Computed values

With optB86b-vdW, we obtain for B5N4P (space group Imm2) a calculated maximum gap around the Fermi energy of 0.552 eV and a calculated HOMO-LUMO energy gap ΔE$_{HL}$ of 0.552 eV. With HISS, we obtain for a neutral vacant Pt site in a sheet of PtTeCl$_2$ (32-atom simulation cell) a calculated maximum gap around the Fermi energy of 1.645 eV and a calculated HOMO-LUMO energy gap ΔE$_{HL}$ of 1.645 eV. With HSE06+D3, we obtain for a neutral S vacancy (site 3 of 4) in SnPt2S4Se2 (space group P3m1) (36-atom cell) a calculated maximum gap around the Fermi energy of 1.435 eV and a calculated HOMO-LUMO energy gap ΔE$_{HL}$ of 1.435 eV. Calculations on a neutral W vacancy in LuWO4Cl (space group P-1) (28-atom cell) with HSE06 (remark: doubtful) yield a calculated maximum gap around the Fermi energy of 2.881 eV, a calculated HOMO-LUMO energy gap ΔE$_{HL}$ of 2.881 eV, a total spin moment m$_s$ of the cell of 0.000 μB and a largest local spin magnetic moment μ$_{spin}$ of 0.572 μB. Calculations on a neutral Ga vacancy (site 5 of 5) in Ga5AlN6 (space group Pm) (24-atom cell) with AM05 (remark: doubtful: the moment doesn't fit the electron count, so bands are partly filled on this k-mesh) yield a calculated maximum gap around the Fermi energy of 1.249 eV and a calculated HOMO-LUMO energy gap ΔE$_{HL}$ of 0.000 eV. Calculations on NaMnO$_4$ (space group P2$_1$/c, No. 14) with B3LYP yield a calculated maximum gap around the Fermi energy of 3.519 eV and a calculated HOMO-LUMO energy gap ΔE$_{HL}$ of 3.519 eV. With optB88-vdW, we obtain for a neutral interstitial Li atom in LaHCl$_2$ (space group P6$_3$/mmc, No. 194) (32-atom simulation cell) a calculated maximum gap around the Fermi energy of 4.065 eV and a calculated HOMO-LUMO energy gap ΔE$_{HL}$ of 0.000 eV. With r2SCAN, we obtain for a neutral vacant Se site (site 6 of 6) in MgCd$_2$Se$_3$ (space group Cm, No. 8) (24-atom simulation cell) a calculated maximum gap around the Fermi energy of 1.509 eV and a calculated HOMO-LUMO energy gap ΔE$_{HL}$ of 1.509 eV. Calculations on SrHgAs$_2$O$_7$ (space group P$\bar{1}$, No. 2) with r2SCAN+D3(BJ)-ATM yield a calculated maximum gap around the Fermi energy of 2.133 eV and a calculated HOMO-LUMO energy gap ΔE$_{HL}$ of 2.133 eV. With HSEsol, we obtain for SnSb$_2$Te$_4$ (space group R$\bar{3}$m, No. 166) a calculated maximum gap around the Fermi energy of 0.489 eV and a calculated HOMO-LUMO energy gap ΔE$_{HL}$ of 0.489 eV. With PBEsol, we obtain for Te substituting for Mg in MgC$_2$ (space group P4$_2$/mnm, No. 136) (Te doping level: 12.5%) a calculated maximum gap around the Fermi energy of 0.400 eV and a calculated HOMO-LUMO energy gap ΔE$_{HL}$ of 0.400 eV. Calculations on a neutral Ge-on-Nb antisite in ScGeNbO6 (space group P42nm) (36-atom cell) with HSE06 yield a calculated maximum gap around the Fermi energy of 3.057 eV, a calculated HOMO-LUMO energy gap ΔE$_{HL}$ of 0.334 eV, a total spin moment m$_s$ of the cell of 1 μB and a largest local spin magnetic moment μ$_{spin}$ of 0.242 μB. Calculations on Mg substituting for Tl in Tl$_2$Pd$_3$Se$_4$ (space group Fmmm, No. 69) (site fraction 1/8) with HSE06 yield a calculated maximum gap around the Fermi energy of 0.627 eV and a calculated HOMO-LUMO energy gap ΔE$_{HL}$ of 0.000 eV. Calculations on neutral antisite P on the As sublattice (next to 1 Al and 3 Ga) in Ga$_2$AlP$_2$As (space group P3m1, No. 156) (36-atom simulation cell) with HSE06 yield a calculated maximum gap around the Fermi energy of 2.127 eV and a calculated HOMO-LUMO energy gap ΔE$_{HL}$ of 2.127 eV. With rSCAN, we obtain for tetragonal SiS$_2$ a calculated maximum gap around the Fermi energy of 3.574 eV and a calculated HOMO-LUMO energy gap ΔE$_{HL}$ of 3.574 eV. With HSE06, we obtain for AgBC$_4$N$_4$ (space group P$\bar{4}$3m, No. 215) a calculated maximum gap around the Fermi energy of 6.117 eV and a calculated HOMO-LUMO energy gap ΔE$_{HL}$ of 6.117 eV. With GAM, we obtain for Pb substituting for In (site 2 of 3) in In3Al5P6As2 (space group Pm) (1 in 6) a calculated maximum gap around the Fermi energy of 0.487 eV and a calculated HOMO-LUMO energy gap ΔE$_{HL}$ of 0.000 eV. Calculations on Br substituting for P (site 1 of 3) in alpha-Zn$_3$P$_2$ (site fraction 1/16) with PBEsol yield a calculated maximum gap around the Fermi energy of 0.202 eV and a calculated HOMO-LUMO energy gap ΔE$_{HL}$ of 0.000 eV. When undoped Zn3P2 (P42/nmc) is measured, the band gap is 1.5 eV. With PBEsol, we obtain for Ge substituting for O in α-Ga2O3 (space group R-3c) (1 in 24) (remark: doubtful) a calculated maximum gap around the Fermi energy of 1.132 eV. When undoped Ga2O3 (α, corundum, R-3c) is measured, the band gap is 5.1 eV. Calculations on P substituting for S (site 1 of 3) in wurtz-stannite Ag$_2$CdGeS$_4$ (site fraction 1/16) with r2SCAN+D3(BJ) yield a calculated maximum gap around the Fermi energy of 0.427 eV and a calculated HOMO-LUMO energy gap ΔE$_{HL}$ of 0.322 eV. In the lab, undoped Ag2CdGeS4 (orthorhombic, Pna2_1, Pna21) shows a band gap of 2.32 eV. With HISS, we obtain for TiO$_2$-II (space group Pbcn, No. 60) a calculated maximum gap around the Fermi energy of 4.981 eV and a calculated HOMO-LUMO energy gap ΔE$_{HL}$ of 4.981 eV. Experiment gives TiO2 (Pbcn) a band gap of 3.18 eV (powder, nanostructure, valence-loss EELS and UV-VIS diffuse reflectance). Calculations on Br substituting for S in Na2Al2SSe3 (space group C2) (1 in 6) with LDA yield a calculated maximum gap around the Fermi energy of 2.367 eV and a calculated HOMO-LUMO energy gap ΔE$_{HL}$ of 0.000 eV. With DD-r2SCANH, we obtain for P substituting for S (next to 1 Mg and 3 Zn) in MgZn$_2$S$_3$ (space group Pmn2$_1$, No. 31) (site fraction 1/12) a calculated maximum gap around the Fermi energy of 3.052 eV and a calculated HOMO-LUMO energy gap ΔE$_{HL}$ of 0.000 eV. Calculations on H substituting for O (next to 3 Nb) in B-Nb$_2$O$_5$ (site fraction 1/20) with vdW-DF yield a calculated maximum gap around the Fermi energy of 2.247 eV and a calculated HOMO-LUMO energy gap ΔE$_{HL}$ of 0.155 eV. In experiments on undoped Nb2O5 (orthorhombic T-phase, Pbam), the band gap is 3.42 eV (powder, UV-vis spectroscopy).